First-principles data

Crystal	Space group	Case	observed	Functional	Computed bandgap energy [eV]
SrTiO3 (strontium titanate)	P4mm	under 20 GPa	SrTiO3 (Pm-3m) at ambient pressure: band gap = 3.2 eV (powder, photoelectrochemical photocurrent spectrum)	GW (G0W0 from LDA)	3.6